DFT results

Compound  Symmetry  System  Theory  Formation energy [eV/atom]  lab value
IrGe  Pnma  -  r2SCAN+rVV10, corrected for spin-orbit coupling  -0.31  formation enthalpy -66.2 kJ/mol (by direct synthesis calorimetry)
BiSeI  Pnma  -  DFT-r2SCAN  -0.49  formation enthalpy -102.4 kJ/mol (powder, 298 K, EMF with an ionic-liquid electrolyte)
CsCl-type TlBr  Pm$\bar{3}$m  -  revTPSS  -0.83  formation enthalpy -172 kJ/mol, or -0.891 eV/atom (298 K)
ErPt$_{3}$  Pm$\bar{3}$m  on the r2SCAN structure  RPA  -1.10  formation enthalpy -374.4 kJ/mol (powder, direct synthesis calorimetry)